Calculations on Al3As2P (P3m1) with PET-MAD-S 1.6+D3(BJ) (machine-learned potential) (remark: without LO-TO splitting) yield a highest phonon wavenumber at q = 0 (without LO–TO splitting) of 437 1/cm.
With DFT-PBE, we obtain for PbSi3Ge4 (Amm2) (remark: without LO-TO splitting) a highest phonon wavenumber at q = 0 (without LO–TO splitting) of 372 1/cm.
With DFT-r2SCAN, we obtain for Pb2ScTaO6 (P4/mmm) (remark: without LO-TO splitting) a highest phonon wavenumber at q = 0 (without LO–TO splitting) of 768 1/cm. In the lab, Pb2ScTaO6 (Fm-3m) shows a highest zone-centre phonon of 830 cm⁻¹ (Raman scattering).
With DFT-PBEsol, we obtain for Ti2CaSrO6 (I-42m, #121) ((001) biaxial strain, ε∥ = -3.6%, ε⊥ = 0) (remark: without LO-TO splitting) a highest phonon wavenumber at q = 0 (without LO–TO splitting) of 886 1/cm.
Calculations on Cd2RhW (Fm-3m, #225) with MACE-MPA-0 (machine-learned potential) (remark: without LO-TO splitting) yield a highest phonon wavenumber at q = 0 (without LO–TO splitting) of 163 1/cm.
Calculations on In2SeS (P3m1, #156) with PBE+D3(BJ) (remark: without LO-TO splitting) yield a highest phonon wavenumber at q = 0 (without LO–TO splitting) of 273 1/cm.
With PET-OMat-S (machine-learned potential), we obtain for Ni3Co3Fe2 (P-4m2, #115) (remark: without LO-TO splitting) a highest phonon wavenumber at q = 0 (without LO–TO splitting) of 274 1/cm.
With PET-OMat-S (machine-learned potential), we obtain for AlCr4GeC2 (P-6m2, #187) (remark: without LO-TO splitting) a highest phonon wavenumber at q = 0 (without LO–TO splitting) of 652 1/cm.
Calculations on Sc6GaC2Bi (P4/mmm, #123) with PET-MAD-S 1.6 (machine-learned potential) (remark: without LO-TO splitting) yield a highest phonon wavenumber at q = 0 (without LO–TO splitting) of 564 1/cm.
Calculations on WMg (Cmmm, #65) ((010) biaxial strain, ε∥ = -3%, ε⊥ = 0) with DFT-PBEsol (remark: without LO-TO splitting) yield a highest phonon wavenumber at q = 0 (without LO–TO splitting) of 340 1/cm.
Calculations on sinoite (disilicon dinitride oxide) (under an applied pressure of 5 GPa) with DFT-PBE (remark: without LO-TO splitting) yield a highest phonon wavenumber at q = 0 (without LO–TO splitting) of 1056 1/cm.
Calculations on Pb2HgTeO6 (Fm-3m, #225) with DFT-PBEsol (remark: without LO-TO splitting) yield a highest phonon wavenumber at q = 0 (without LO–TO splitting) of 722 1/cm.
Calculations on Ge3Si (P3m1, #156) ((0001) biaxial strain, ε∥ = +1.5%, ε⊥ = 0) with Tersoff (force field) (remark: without LO-TO splitting) yield a highest phonon wavenumber at q = 0 (without LO–TO splitting) of 417 1/cm.
Calculations on Ga3InSb4 (R3m, #160) with DFT-PBE (remark: without LO-TO splitting) yield a highest phonon wavenumber at q = 0 (without LO–TO splitting) of 203 1/cm.
With DFT (LDA), we obtain for TaAlCa2O6 (P4/mmm, #123) (remark: without LO-TO splitting) a highest phonon wavenumber at q = 0 (without LO–TO splitting) of 846 1/cm.
Calculations on wurtzite indium antimonide ((10-10) plane strained biaxially by -1%) with PET-MAD-S 1.6 (machine-learned potential) (remark: without LO-TO splitting) yield a highest phonon wavenumber at q = 0 (without LO–TO splitting) of 178 1/cm. Experiment gives unstrained InSb (F-43m) a highest zone-centre phonon of 179.5 cm⁻¹ (300 K, THz-TDS and far-FTIR reflectivity).